Task: estimate the PET-MAD-S 1.6 (machine-learned potential) result for Nb2Pt [I4/mcm] (at 3 gigapascals) (remark: without LO-TO splitting).
Answer: top zone-centre optical mode 271 cm^-1

Q: What does r²SCAN give for Ga3AlAs2Sb2 [Pmm2] (using the Ga3AlP2Sb2 cell parameters) (remark: without LO-TO splitting)?
A: The top zone-centre optical mode is 377 cm^-1.

Task: estimate the PBEsol result for MgZnAl [F-43m] (remark: without LO-TO splitting).
Answer: top zone-centre optical mode 247 cm^-1

Task: estimate the HSE06 result for Ra2ZnSeO6 [Fm-3m] (remark: without LO-TO splitting).
Answer: top zone-centre optical mode 649 cm^-1

Q: What does r²SCAN+D3(BJ) give for ordered SnS1.5Te0.5 [P-3m1] ((0001) plane strained biaxially by -0.5%) (remark: without LO-TO splitting)?
A: The top zone-centre optical mode is 317 cm^-1.

Task: estimate the PBEsol result for Mg2Cd2HgTe5 [Imm2] (remark: without LO-TO splitting).
Answer: top zone-centre optical mode 250 cm^-1

Task: estimate the PET-OMat-S (machine-learned potential) result for YNiSi2 [Amm2] (remark: without LO-TO splitting).
Answer: top zone-centre optical mode 540 cm^-1

Task: estimate the r²SCAN result for D022 ZrAl3 (remark: without LO-TO splitting).
Answer: top zone-centre optical mode 347 cm^-1

Task: estimate the HSE06 result for YScCu6 [P4/mmm] (remark: without LO-TO splitting).
Answer: top zone-centre optical mode 248 cm^-1

Q: What does r²SCAN give for Cu2CaSiSe4 [I-42m] (remark: without LO-TO splitting)?
A: The top zone-centre optical mode is 411 cm^-1.

Task: estimate the PBEsol result for BaAgAu2Ga [I-4m2] (remark: without LO-TO splitting).
Answer: top zone-centre optical mode 144 cm^-1

Q: What does MACE-MPA-0 (machine-learned potential) give for TaSbO5 [P4/nmm] (remark: without LO-TO splitting)?
A: The top zone-centre optical mode is 894 cm^-1.

Task: estimate the Tersoff (force field) result for beta-cristobalite SiO2 [I-42d] (remark: without LO-TO splitting).
Answer: top zone-centre optical mode 1230 cm^-1
Measurements on SiO2 (rutile (stishovite), P42/mnm) find a highest zone-centre phonon of 967 cm⁻¹ (Raman scattering).

Q: What does PBEsol give for LaTiPd2Zn [I-4m2] (remark: without LO-TO splitting)?
A: The top zone-centre optical mode is 215 cm^-1.

Q: What does PBEsol give for Hf8CuRuRh2 [I4/mmm] (remark: without LO-TO splitting)?
A: The top zone-centre optical mode is 178 cm^-1.

Q: What does PET-OMat-S (machine-learned potential) give for C54 TiGe2 [Fddd] (remark: without LO-TO splitting)?
A: The top zone-centre optical mode is 292 cm^-1.